* MoWV$_2$Si$_8$ [P2/m], tin at the silicon position (next to 1 Mo, 5 Si, 2 V and 2 W), 1/16 substitution: HSE12s+SOC electronic density of states near the Fermi level (within about 0.4 eV) 0.278 states/eV per atom
* MnSn2SbO8 [Cmmm], neutral Sb-on-Sn antisite, 24-atom cell: DFT (r2SCAN) average displacement of first-nearest-neighbor atoms away from the defect site -0.062 Å, maximum atomic displacement in the host lattice 0.090 Å
* TiHfMg$_2$O$_6$ [R3]: SevenNet-0+D3(BJ) (machine-learned potential) Voigt–Reuss–Hill shear modulus 76.64 GPa, polycrystalline Young's modulus (Hill) 199.6 GPa, c$_{11}$ 283.9 GPa, c$_{12}$ 129.3 GPa, c$_{13}$ 108.3 GPa, c$_{33}$ 258.4 GPa
* Pd2Ga [P-1]: DFT (PBEsol) volume per atom 14.4 Å^3/atom [experimental value: Pd2Ga (Pnma): volume = 14.54 Å³/atom (diffraction)]
* SnS [I4/m], (100) surface, 16.6 Å film: rev-vdW-DF2 calculated lowest direct bandgap 1.561 eV [experimental value: bulk SnS (orthorhombic, Pnma): smallest direct gap = 1.3 eV]
* PtV$_5$C$_2$ [Immm]: DFT (r2SCAN) bulk elastic modulus 254 GPa
* Hf$_2$CN$_4$ [P$\bar{3}$m1], (10$\bar{1}$1) surface, thickness t = 5.7 Å: rMS-RPBEl calculated energy band gap 3.12 eV
* Al$_5$P$_2$AsSb$_2$ [Imm2], (100) surface, thickness t = 4.1 Å: DFT (PBEsol) electron affinity χ 3.79 eV
* θ-Al2O3 [C2/m], Mo substituting for Al (6-fold site), 1 in 12: DFT (PBEsol) (remark: doubtful) calculated largest energy gap near the Fermi level 2.329 eV [experimental value: undoped Al2O3 (θ, C2/m): band gap = 7.4 eV]
* La$_3$GeN, (100) slab, approximately 10 Å thick, indexed in the ordered unit cell, with Lu on the outermost La sites: DFT-LDA WF 2.70 eV
* CaPb2SnTeS3 [Pm]: r2SCAN0 (remark: doubtful: it includes the strain energy of another functional's geometry) alloy formation enthalpy from the P2/m parent compounds CaPb$_2$SnTe$_4$ and CaPb$_2$SnS$_4$ 12.80 meV per atom
* CuPdBr$_6$ [C2/m]: DFT-LDA (remark: doubtful: it includes the strain energy of another functional's geometry) formation energy from the elements -0.59 eV per atom
* Cd2HgZn2S5 [Cm], (010) surface, 4.0 Å film: DFT (PBEsol) ionization potential 5.88 eV
* PtAg3 [Pm-3m], Fe substituting for Ag, 16.7% Fe: hybrid DFT (HSE06) electronic density of states near the Fermi level (within about 0.4 eV) 0.203 states/eV per atom, spin polarization near the Fermi level -3.18 %, net μ$_{spin}$ per cell 3.88 μB, highest spin moment of any atom 3.669 μB
* Ni$_3$MnMg$_2$ [P6$_3$/mmc]: DFT (r2SCAN) electronic density of states near the Fermi level (within about 0.4 eV) 0.566 states/eV per atom, spin polarization near the Fermi level -6.65 %, Voigt–Reuss–Hill shear modulus 61.46 GPa, polycrystalline Young's modulus (Hill) 157.0 GPa, c$_{11}$ 212.1 GPa, c$_{12}$ 73.19 GPa
* Cu$_2$Co [I4/mmm], iron at the copper position, 25% Fe doping: DFT (PBEsol) electronic density of states near the Fermi level (within about 0.4 eV) 0.794 states/eV per atom, spin polarization near the Fermi level -52.12 %, net μ$_{spin}$ per cell 5.61 μB, highest spin moment of any atom 2.528 μB